Task: estimate the GGA-PBEsol result for orthorhombic In4BSb5 (space group Imm2) (ε_biax = -0.5% in the (001) plane) (remark: without LO-TO splitting).
Answer: ω_max(Γ) 525 cm^-1

Task: estimate the r²SCAN result for CaLi4P2 (space group R-3m).
Answer: mass per unit volume 1.859 g/cc, average nearest-neighbor distance 2.563 Å, length of lattice vector a 4.219 Å, c-axis lattice parameter 22.57 Å and Li-site bond distance averaged over the first neighbor shell 2.643 Å

Q: What does r²SCAN give for rhombohedral La2TeS (space group R3m) (cell parameters taken from Y2TeS)?
A: The average nearest-neighbor distance is 2.850 Å and the La-site bond distance averaged over the first neighbor shell is 2.883 Å.

Q: What does MS-B86bl give for orthorhombic PdY (space group Cmcm)?
A: The DOS within ~0.2 eV of E_F is 0.666 states/eV per atom.

Q: What does BEEF-vdW give for monoclinic Nb2AsP (space group Cm)?
A: The volume is 16.9 A^3/atom.

Q: What does GGA-PBEsol give for monoclinic Cs5HBrF3 (space group Cm)?
A: The Hill-averaged shear modulus G_H is 6.78 GPa, the Hill Young's modulus E_H is 17.38 GPa, the highest Γ-point phonon frequency of the simulation cell is 610.6 cm^-1, the Cs5HF4–Cs5HBr4 mixing energy (C2/m endmembers as reference) is 30.11 meV per atom, the polycrystalline Poisson's ratio ν (Hill average) is 0.282 and the aggregate compressional wave velocity V_P is 2.290 km/s.

Task: estimate the GAM result for monoclinic InTlAg2I4 (space group P2/m) (remark: doubtful: it includes the strain energy of another functional's geometry).
Answer: enthalpy of formation -0.50 eV atom⁻¹

Q: What does r2SCAN+D3(BJ) give for trigonal Sn3S2Se4 (space group P-3m1) (remark: without LO-TO splitting)?
A: The ω_max(Γ) is 333 cm^-1.

Task: estimate the optPBE-vdW result for TaTiPd4Zn2 (space group Cmmm).
Answer: net spin moment 0.08 μ_B/atom

Q: What does SCAN+rVV10 give for trigonal SrZnO2 (strontium zincate) (space group P3121)?
A: The volume is 15.1 A^3/atom.
As measured, SrZnO2 (Pnma) has a volume of 13.90 Å³/atom (diffraction).

Task: estimate the r²SCAN result for Cd4Al3GaAs4O4 (space group P1).
Answer: volume 18.9 A^3/atom

Task: estimate the DD-r2SCANH result for hexagonal Y2CN2O2 (space group P63/mmc) (uniaxial strain ∥ [0001]: +1.5%).
Answer: calculated minimum direct band gap 6.251 eV

Q: What does GGA-PBEsol give for Sc3Pt2Zn (space group P4/mmm)?
A: The bulk modulus is 122 GPa.

Task: estimate the r²SCAN result for tetragonal AlGa2CuLa (space group I-4m2).
Answer: ρ(300 K) 19.4 μΩ-cm

Q: What does DFT-LDA give for tetragonal ZnCoFe2 (space group P4mm)?
A: The DOS within ~0.2 eV of E_F is 0.883 states/eV per atom, the Fermi-surface average of v_F is 2.181 10⁵ m/s, the spin polarization P close to the Fermi level is -59.76 % and the largest atomic spin magnetic moment is 2.554 μ_B.

Q: What does PET-OMat-S (machine-learned potential) give for rhombohedral GaV2C (space group R3m)?
A: The enthalpy of formation is -0.52 eV atom⁻¹.

Q: What does HSE06+D3 give for orthorhombic BrCl (bromine chloride) (space group Cmcm)?
A: The maximum distance from Cl to its first-shell neighbors is 2.372 Å.

Q: What does HSEsol give for Zr3MoW2Si3 (space group Amm2)?
A: The calculated bandgap energy is 0.00 eV.

Q: What does optB88-vdW+SOC give for cubic manganese hexafluorozirconate (space group Fm-3m)?
A: The net spin moment is 0.62 μ_B/atom.

Q: What does SevenNet-l3i5 (machine-learned potential) give for orthorhombic CaS3 (calcium trisulfide) (space group Aea2) (remark: doubtful: it relaxed to a cell whose proportions differ from the given one's by over 8%)?
A: The volume is 23.0 A^3/atom.

Task: estimate the WC result for LaMnSi3 (space group I4mm).
Answer: DOS within ~0.2 eV of E_F 0.589 states/eV per atom

Task: estimate the GGA-PBEsol result for orthorhombic CuLaCa (space group Cmcm).
Answer: volume 29.2 A^3/atom

Q: What does MACE-MPA-0 (machine-learned potential) give for tetragonal NaCdPO4 (sodium cadmium orthophosphate) (space group I-4)?
A: The bulk modulus is 48 GPa.

Task: estimate the GGA-PBEsol result for hexagonal LuKO2 (space group P63/mmc) (remark: without LO-TO splitting).
Answer: ω_max(Γ) 498 cm^-1